Computed values

Task: estimate the r2SCAN result for 2H-YCuO2.
Answer: lattice parameter a 3.533 angstrom and lattice constant c 11.33 angstrom
In experiments on it, a = 3.522, c = 11.42 Å (powder).

Q: What does r2SCAN give for a Fe-for-Ni substitution in nickel germanide in P4/nmm (1 in 16)?
A: The lattice parameter a is 3.282 angstrom, the lattice constant c is 4.789 angstrom, the average distance from the dopant site to its 10 nearest neighbors is 2.564 angstrom and the relative change in volume per atom is -0.417 %.

Task: estimate the r2SCAN result for Cs2PdBi2 in C2/c.
Answer: lattice parameter a 7.778 angstrom, lattice parameter b 15.28 angstrom and lattice constant c 7.030 angstrom

Task: estimate the r2SCAN result for LaSnSe in P4/nmm.
Answer: lattice parameter a 4.222 angstrom, lattice constant c 9.643 angstrom, ρ 6.503 g/cc, average nearest-neighbour interatomic distance 3.037 angstrom and shortest interatomic distance 2.985 angstrom